| Formula | Symmetry | System | Theory | Remark | Result | observed |
|---|---|---|---|---|---|---|
| cubic V4FeW3 | Im-3m | strained +5.4% in shear between [110] and [001] | DFT-HSE06 | without LO-TO splitting | highest-frequency Γ mode without LO–TO splitting 338 1/cm | - |
| orthorhombic Ca3SnF2 | Cmcm | - | PET-MAD-S 1.6 (machine-learned potential) | - | cell volume per atom 23.2 A^3/atom | - |
| monoclinic Ti2V2CN3 | Pm | - | DFT-PBEsol | - | formation energy per atom -1.37 eV atom⁻¹ | - |
| monoclinic PS | C2/c | pressurized to 4 GPa | DD-RSH-CAM | - | theoretical band gap Eg 2.51 eV | - |
| rhombohedral rubidium niobate | R3m | - | DFT (LDA) | - | lowest zone-centre optic mode frequency (negative when imaginary) 160.8 1/cm | - |
| rhombohedral Be5STe4 | R3m | biaxially strained by +2% in the (10-10) plane, cell otherwise fixed | DFT-HSE06 | - | theoretical band gap Eg 2.37 eV | - |
| YZnPO | R-3m | +4.5% shear strain between [1-100] and [11-20] | DFT (LDA) | - | theoretical band gap Eg 0.88 eV | - |
| rutile tin dioxide | - | -1% [001] uniaxial strain | DD-RSH-CAM | - | theoretical smallest valence-to-conduction band gap at the same k-point 4.082 eV | SnO2 (P42/mnm): band gap = 3.5 eV (n-type electrode) |
| tetragonal TiAg5 | P4/mmm | - | DFT-r2SCAN | - | theoretical band gap Eg 0.00 eV | - |
| cubic HfAg2In | Fm-3m | - | DFT-PBEsol | - | cell volume per atom 18.6 A^3/atom | - |
| rhombohedral Sc3Y2Al2N7 | R-3m | - | DFT-HSE06 | - | calculated density 4.874 g/cc; average distance from each atom to its closest neighbor 2.225 Å; unit cell dimension a 3.183 Å; lattice constant c 54.14 Å; mean bond length between the Y site and its 6 nearest neighbours 2.344 Å | - |
| monoclinic Ag2InGaSe2Te2 | C2 | biaxially strained by +3% in the (001) plane, cell otherwise fixed | DFT-PBEsol | - | strain energy 16.71 meV/atom; mean in-plane normal stress in the tension-positive convention 2.924 GPa | - |
| PtTe | R-3m | +1.6% biaxial strain in the (0001) plane | r2SCAN+D3(BJ) | - | unit cell dimension a 4.019 Å; lattice constant c 19.79 Å; calculated density 11.62 g/cc; average distance from each atom to its closest neighbor 2.613 Å; shortest Pt nearest-neighbour distance 2.613 Å; maximum distance from Pt to its first-shell neighbors 2.737 Å | unstrained PtTe (R-3m): a = 3.963, c = 19.98 Å (diffraction) |
| monoclinic Al5AsSb4 | Cm | - | PET-MAD-S 1.6+D3(BJ) (machine-learned potential) | - | G_Hill 29.91 GPa; E_VRH 75.94 GPa; ν (Hill average) 0.270; empirical Vickers hardness estimate 4.516 GPa; speed of sound (longitudinal, polycrystalline) 4.761 km/s; polycrystalline transverse sound velocity 2.675 km/s | - |
| monoclinic CoSnSi | P2_1/m | - | SevenNet-0 (machine-learned potential) | - | formation energy per atom -0.30 eV atom⁻¹ | - |
| Mo3Ag | Cmmm | - | DFT-PBEsol | - | electronic density of states near the Fermi level (within about 0.2 eV) 0.644 states/eV per atom; mean Fermi velocity ⟨vF⟩ 5.998 10⁵ m/s; G_Hill 55.62 GPa; E_VRH 154.1 GPa; ν (Hill average) 0.385; speed of sound (longitudinal, polycrystalline) 5.325 km/s | - |